Formula  Symmetry  Case  Method  Remark  Result  measured
scandium sesquitelluride  -  2D sheet  DFT (PBE)  -  ionisation energy 5.4 eV  -
B-ditantalum pentoxide  No. 15  N at the O position (site 1 of 3), doped with 5% nitrogen  DFT (r2SCAN)  doubtful  highest spin moment of any atom 0.543 μ_B  -
zirconium titanate  No. 18  -  revPBE  -  computed E_g 2.6 eV  ZrTiO4 (alloy, Pbcn): band gap 3.65 eV (diffuse reflectance at room temperature)
HfTiSi4  No. 2  Nb at the Hf position, site fraction 1/6  DFT (PBE)  -  unit cell dimension a 3.612 Å; b-axis lattice constant 7.238 Å; cell parameter along the c axis 7.245 Å; average bond length at the dopant site (10 nearest neighbors) 2.729 Å; relative change in volume per atom -0.859 %  -
CsRbY2Cd2N4  No. 16  -  DFT (PBEsol)  doubtful: the cell and its end members may not have kept one structure  mixing enthalpy with respect to P222 RbYCdN2 and P222 CsYCdN2 3.402 meV per atom  -
Sb4Se3Te3  No. 6  2D sheet, 2 monolayers  PBE+D3(BJ)  -  ionisation energy 4.7 eV  -
CdZn3S4  No. 38  -  DFT (PBEsol)  -  maximum zone-centre vibrational frequency of the computational cell 346.7 cm-1  -
Ga5P3As2  R3m  (11-20) surface, 5.9 Å film  revTPSS  -  conduction band minimum below the vacuum level 5.0 eV  -
rock-salt lanthanum monophosphide (001)  No. 225  thickness t = 12.1 Å  DFT (PBE)  -  avg. NN distance r_NN 2.952 Å; z_max − z_min of the slab's atomic positions 8.972 Å; shortest nearest-neighbor distance 2.928 Å  -
Pt2Mo-type VNi2 (010)  No. 71  thickness t = 8.9 Å  DFT (PBEsol)  doubtful: it includes the strain energy of another functional's geometry  surface formation energy 3.2 J m-2  -
Ga4TeSe2S  No. 156  neutral antisite Ga on the Te sublattice, supercell size: 32 atoms, reference: pure elements  r2SCAN+D3(BJ)  doubtful: it includes the strain energy of another functional's geometry  E_f 2.7 eV  -
Cd2Zn3S3Te2  No. 160  In at the Cd position (next to 1 S and 3 Te), doped with 16.7% indium  PBE+D3(BJ)  -  computed HOMO-LUMO energy gap ΔE_HL 0.000 eV  -
δ′-niobium(III) nitride (10-10)  -  thickness t = 10.2 Å  DFT (PBEsol)  -  density of states within about 0.2 eV of the Fermi energy 0.524 states/eV per atom  -
ZnGeN2  R3m  (11-20) surface, 8.1 Å film  DFT (PBE)  -  conduction band minimum below the vacuum level 5.1 eV  -
WMoAl10  No. 149  Si at the Al position (site 5 of 5), site fraction 1/30  DFT (PBE)  -  unit cell dimension a 4.910 Å; cell parameter along the c axis 8.863 Å; average bond length at the dopant site (12 nearest neighbors) 2.772 Å; relative change in volume per atom -0.505 %  -
A15 Mo3Ga  Pm-3n  Zn substituting for Ga, 1 in 8  DFT (PBE)  doubtful: it includes the strain energy of another functional's geometry  energy of substitution 0.7 eV  -